With LDA, we obtain for BaAg2Ga (R-3m) (+1.5% biaxial strain in the (0001) plane) a density of states within about 0.2 eV of the Fermi level of 0.565 states/eV per atom. With PBEsol, we obtain for the Fe-Co-Pt compound FeCoPt2 (No. 225) (remark: not the ground state) a density of states within about 0.2 eV of the Fermi level of 1.451 states/eV per atom, a mean Fermi velocity of 2.471 10⁵ m/s, a spin polarisation near the Fermi level of -82.13 % and a largest spin moment on one atom of 2.991 μB. Calculations on the Ti-Co-Ni compound Ti4Co5Ni (No. 123) with MACE-MPA-0 (machine-learned potential) yield a volume of 12.7 Å³ per atom. With PBEsol, we obtain for an ultrathin sheet of ScSbTe3 a mean distance to the nearest neighbour of 2.897 Å, a height between the outermost atoms of 7.186 Å, a lattice constant a of 4.130 Å, a lattice constant b of 7.221 Å and a mean distance from the Sc site to its 6 nearest neighbours of 2.929 Å. Calculations on Ta3Mo2CrN6 (C2/m) (-2.25% biaxial strain in the (001) plane, other dimensions held) with PBEsol yield a density of states within about 0.4 eV of the Fermi level of 0.364 states/eV per atom. With PBE, we obtain for CuCd3Zn2O6 (copper cadmium zinc oxide) (No. 156) a density of states within about 0.4 eV of the Fermi level of 0.248 states/eV per atom, a spin polarisation near the Fermi level of -41.51 % and a largest spin moment on one atom of 0.483 μB. With HSE06@PBE, we obtain for γ-tellurium dioxide a computed band gap of 4.06 eV. As measured, TeO2 (P41212) has an optical gap of 3.5 eV. With PBEsol, we obtain for an ultrathin sheet of ordered Sn0.5Ge0.5Se2 an ionization energy of 5.80 eV. Calculations on HfSnSi2O8 (No. 6) with MACE-MPA-0 (machine-learned potential) yield a shear modulus (Hill average) of 122.2 GPa, a Young's modulus (Hill average) of 309.8 GPa, a Poisson's ratio (Hill average) of 0.268, a longitudinal speed of sound in a polycrystal of 7.694 km/s, a transverse speed of sound in a polycrystal of 4.330 km/s and an elastic Debye temperature of 660.8 K. Calculations on HfZrTi2Se8 (hafnium zirconium titanium selenide) (No. 25) (-1% biaxial strain in the (001) plane) with GFN1-xTB (tight binding) (remark: doubtful: it relaxed to a cell whose proportions differ from the given one's by over 8%) yield a density of states within about 0.4 eV of the Fermi level of 0.925 states/eV per atom, an energy relative to the unstrained cell of 2.317 meV/atom and a mean in-plane stress, positive in tension of -1.518 GPa. With PBEsol, we obtain for Sn3Ge5 (Pm) (-0.5% biaxial strain in the (001) plane) a volume of 27.1 Å³ per atom. Calculations on the Mn-Fe-Pd-Ni compound MnFe2Pd2Ni7 (No. 25) with SevenNet-l3i5 (machine-learned potential) yield a shear modulus (Hill average) of 61.80 GPa, a Young's modulus (Hill average) of 165.2 GPa, a Poisson's ratio (Hill average) of 0.336, a longitudinal speed of sound in a polycrystal of 5.242 km/s, a transverse speed of sound in a polycrystal of 2.603 km/s and an elastic Debye temperature of 380.0 K. With r2SCAN+rVV10, we obtain for CrZrCN (No. 160) (-1% biaxial strain in the (0001) plane) (remark: not the ground state; doubtful) a volume of 10.7 Å³ per atom. Calculations on Cd2TiSnO6 (cadmium titanium tin oxide) (No. 146) (-1% biaxial strain in the (0001) plane) with PET-OMAD-S (machine-learned potential) yield a volume of 12.3 Å³ per atom. With PBE, we obtain for a sheet of Bi3SbTe6 (+2.4% uniaxial strain along a shortest lattice vector) an ionization energy of 5.32 eV. With PBE, we obtain for the Mn-Fe-Pt compound MnFe2Pt (No. 156) (on the lattice of MnFe2Co) (remark: doubtful) a density of states within about 0.2 eV of the Fermi level of 1.002 states/eV per atom, a mean Fermi velocity of 3.488 10⁵ m/s, a Drude plasma energy (mean over directions) of 6.202 eV, a Drude plasma energy (in the basal plane) of 7.066 eV, a Drude plasma energy (along c) of 3.941 eV and a resistivity times mean free path, ρλ (mean over directions) of 5.688 10⁻¹⁶ Ω m². With r2SCAN, we obtain for the Y-Pb compound YPb3 (No. 221) an elastic constant C44 of 19.99 GPa, a Poisson's ratio (Hill average) of 0.418, a longitudinal speed of sound in a polycrystal of 2.556 km/s, a transverse speed of sound in a polycrystal of 0.959 km/s and an elastic Debye temperature of 105.8 K. Calculations on CdMnZnTe3 (cadmium manganese zinc telluride) (No. 44) with LDA yield a formation energy of -0.03 eV per atom. With EAM (force field), we obtain for L10 NiFe (-1% biaxial strain in the (001) plane) a volume of 10.3 Å³ per atom. Experimentally, unstrained NiFe (P4/mmm) has a volume of 11.49 Å³/atom (diffraction). With PET-OMat-S (machine-learned potential), we obtain for CaMn2PAs (No. 156) (at 4 GPa) a volume of 17.1 Å³ per atom. With MACE-MPA-0+D3(BJ) (machine-learned potential), we obtain for PbAl2TiO6 (lead aluminum titanium oxide) (No. 44) a volume of 10.4 Å³ per atom. Calculations on chalcopyrite copper gallium sulfide with PBEsol (remark: doubtful) yield a computed band gap of 0.71 eV. Experimentally, it has a band gap of 2.5 eV (chalcopyrite, 298 K). With PBEsol, we obtain for GeSiS2Se2 (No. 5) a volume of 24.6 Å³ per atom. Calculations on Ga2AlN3 (gallium aluminum nitride) (No. 156) with GW (G0W0 from LDA) yield a computed band gap of 3.68 eV. In experiments on Ga2AlN3 (alloy, P63mc), the band gap is 4.09 eV (film, photoluminescence peak). With r2SCAN, we obtain for δ-titanium hydride (No. 225) (-2.25% biaxial strain in the (110) plane) a density of states within about 0.2 eV of the Fermi level of 0.381 states/eV per atom, an energy relative to the unstrained cell of -0.958 meV/atom and a mean in-plane stress, positive in tension of -1.720 GPa. Calculations on ScGaO3 (scandium gallium oxide) (No. 155) with revPBE yield a formation energy of -2.51 eV per atom. With PBE, we obtain for W3N8 (tungsten nitride) (No. 65) a volume of 12.3 Å³ per atom. With Stillinger-Weber (force field), we obtain for ordered Hg0.5Cd0.5Se (No. 156) (at 4 GPa) (remark: without LO-TO splitting) a highest zone-center phonon of 264 cm⁻¹. Calculations on the Ru-Pt-Rh compound Ru3PtRh2 (No. 156) (-2% biaxial strain in the (0001) plane) with PET-OMat-S (machine-learned potential) yield a volume of 13.8 Å³ per atom. Calculations on Fe2NF2Cl (No. 47) with SevenNet-0 (machine-learned potential) (remark: not the ground state) yield a volume of 13.5 Å³ per atom. Calculations on Pb3SnTe4 (Cmmm) with PBE0 yield a computed smallest direct gap of 1.263 eV. Calculations on silicon carbide (SiC) (No. 166) (-0.8% uniaxial strain along [11-20]) with AM05 (remark: without LO-TO splitting) yield a highest zone-center phonon of 944 cm⁻¹. When unstrained SiC (3-layer polytype, F-43m) is measured, the highest zone-centre phonon is 795 cm⁻¹ (Raman).